PET-OMat-S (machine-learned potential) run on GeSi2C2Sn in P3m1, #156 (remark: without LO-TO splitting) finished: highest zone-center phonon = 745 cm⁻¹
LDA run on BiAl2AsTe4 in P2/m, #10 finished: theoretical band gap = 0.0 eV
optPBE-vdW run on SrTiF5 in C2/c, at 6 GPa finished: volume = 13 Å³ per atom
PET-OMat-S (machine-learned potential) run on PbO2 in C2/m, #12, +1% [010] uniaxial strain finished: energy relative to the unstrained cell = 0.671 meV/atom, uniaxial stress, positive in tension = 1.421 GPa
PET-OMAD-S (machine-learned potential) run on HgCa2NAs in P4/mmm, #123 (remark: without LO-TO splitting) finished: highest zone-center phonon = 562 cm⁻¹
PBEsol run on Cd5AuAg2 in Immm (remark: doubtful: two programs disagree under PBEsol) finished: volume = 19 Å³ per atom
PBEsol run on Ca2SbI in R-3m, #166 (remark: without LO-TO splitting) finished: highest zone-center phonon = 205 cm⁻¹
HSE06 run on GaMn in Pm-3m, #221 finished: volume = 16 Å³ per atom
HSE06+D3 run on SiTeS in Ima2, #46 finished: theoretical band gap = 2.1 eV
PET-OMAD-S (machine-learned potential) run on SiGe5 in P63mc, #186 finished: formation energy = 0.0 eV per atom
PET-MAD-S 1.6+D3(BJ) (machine-learned potential) run on AtF3 in Cmcm, #63 (remark: doubtful: it relaxed to a cell whose proportions differ from the given one's by over 8%) finished: volume = 17 Å³ per atom
HSE06 run on Mg2CaPAs in P3m1, #156 finished: electron effective mass = 0.37 electron masses
r²SCAN+D3(BJ)-ATM run on In2Ba3O6 in I4/mmm, #139 finished: mean electronic relative permittivity = 4.239, long-wavelength refractive index (mean over directions) = 2.059
PET-OMat-S (machine-learned potential) run on Cu2LiN2 in I4/mmm, #139 finished: lowest optical phonon at the zone centre (negative if imaginary) = -100.8 cm⁻¹
r²SCAN run on Cu2Ga2STe3 in C2 (remark: without LO-TO splitting) finished: highest zone-center phonon = 301 cm⁻¹
r²SCAN run on 33R-SiC (remark: without LO-TO splitting) finished: highest zone-center phonon = 967 cm⁻¹; vs measured: SiC (3C (zinc blende), F-43m): highest zone-centre phonon 797.5 cm⁻¹ (292 K, FTIR reflectance)